Calculated properties

crystal	space group	system	functional	remark	result	experiment
NiPt	P2/m	+3% uniaxial strain along [001], other dimensions held	r²SCAN	-	DOS within ~0.4 eV of EF 0.942 states/eV per atom; degree of spin polarisation around EF -52.33 %; maximum site-projected spin moment 0.965 μ_B	unstrained Ni0.5Pt0.5 (alloy, Fm-3m): ordered moment = 0.28 μB (for Ni, magnetic diffuse neutron scattering)
FePt3Ni8	P2/m, No. 10	(100) plane strained biaxially by +1.5%	PBEsol	-	net spin moment 0.75 μB/atom	-
VTe (vanadium monotelluride)	Cmcm, No. 63	-	HSE06	-	computed Eg 0.32 eV	-
Mn3Zn	R-3m, No. 166	-	PBEsol+DMFT	-	largest persistent d-electron local moment in the paramagnet 0.871 μ_B; maximum instantaneous local moment of a d shell 2.234 μ_B; quasi-particle mass in units of the bare band mass 1.970	-
Ni9AuSn2	P4/mmm, No. 123	-	r2SCAN+SOC	-	computed Eg 0.00 eV	-
CO2	Pbcn	-	r2SCAN+D3(BJ)-ATM	-	average electron effective mass 0.71 m0	-
Sc4P2SbAsO16	Immm, No. 71	-	r²SCAN	-	volume per atom 10.4 A^3/atom	-
FeTa2Ga2	P4/mbm, No. 127	-	PET-OMat-S (machine-learned potential)	without LO-TO splitting	maximum zone-center phonon frequency (no LO-TO splitting) 303 cm⁻¹	-